Computed values

Compound	Symmetry	System	Theory	Remark	Result	measured
KGaGeO₄	C2	-	CAM-B3LYP	-	calculated E_gap 7.8 eV	-
TiRhCoGe	R3m	-0.8% biaxial strain in the (0001) plane	PBEsol+DMFT	-	maximum long-time d-shell magnetic moment in the paramagnetic phase 0.933 μ_B; max. d-shell μ_inst 1.550 μ_B; quasiparticle mass enhancement 1/Z 2.530	-
CsCl-type FeAl	-	biaxially strained by -0.8% in the (111) plane	LDA	-	density of states within about 0.2 eV of the Fermi energy 1.191 states/eV per atom; mean Fermi velocity ⟨v_F⟩ 3.108 10⁵ m/s; spin polarisation in the vicinity of the Fermi level -51.76 %; largest atomic spin magnetic moment 0.589 μ_B	unstrained FeAl (Pm-3m): ordered moment = 0 μB (for Fe)
Pd4NiAgIn6	I4/mmm	-	HSEsol	-	average volume per atom 17 Å³ per atom	-
C₇H₈Se	P2₁	under an applied pressure of 0.5 GPa	DD-r2SCANH	-	calculated lowest direct band-gap energy E_dir 5.580 eV	-
C₁₂H₃₂N₂Se₉	C2	-	HSE06+D3(BJ)	-	average volume per atom 13 Å³ per atom	-
TiTaFeCo	F4̄3m	-	PBEsol	-	lowest optical phonon frequency at Γ (imaginary shown as negative) 194.2 cm⁻¹	-
Al₄NAs₃	Amm2	-	PET-MAD-S 1.6 (machine-learned potential)	-	average volume per atom 19 Å³ per atom	-
Co₄NiCu₃	R3̄m	biaxially strained by +1% in the (101̄0) plane	r2SCAN	-	density of states within about 0.2 eV of the Fermi energy 0.793 states/eV per atom; spin polarisation in the vicinity of the Fermi level -63.71 %; largest atomic spin magnetic moment 1.934 μ_B	-
Gd2Mn2O7	C2/m	-	HSE06	-	calculated E_gap 0.0 eV	-
AgCuCoSn	Pmmm	-	r2SCAN	-	crystallographic density D_x 9.818 g/cm³; nearest-neighbor distance averaged over all atoms 2.644 Å; unit-cell parameter a 3.502 Å; lattice parameter b 3.963 Å; unit-cell parameter c 4.253 Å; mean distance between the cobalt site and the 12 closest atoms 2.769 Å	-
Zr₆RuRh	I4/mmm	biaxially strained by -3.6% in the (001) plane	r2SCAN+rVV10	-	average volume per atom 19 Å³ per atom	-
Al4As3Sb	R3m	-	r2SCAN+rVV10	-	electron band mass 0.32 m_e	-
MoSe2	P21/m	-	TASK	doubtful	density of states within about 0.2 eV of the Fermi energy 0.125 states/eV per atom	-
quaternary Heusler CrFeCoGe	F4̄3m	-	r2SCAN+rVV10	-	C12 201.6 GPa; C44 151.7 GPa; largest atomic spin magnetic moment 2.011 μ_B; orbital part of the moment on the most strongly magnetic element -0.012 μ_B; Poisson's ratio (Hill) 0.347	-
Ti4Ru2NiAl9	P4mm	+2% uniaxial strain along [001]	HSE06	-	average volume per atom 15 Å³ per atom	-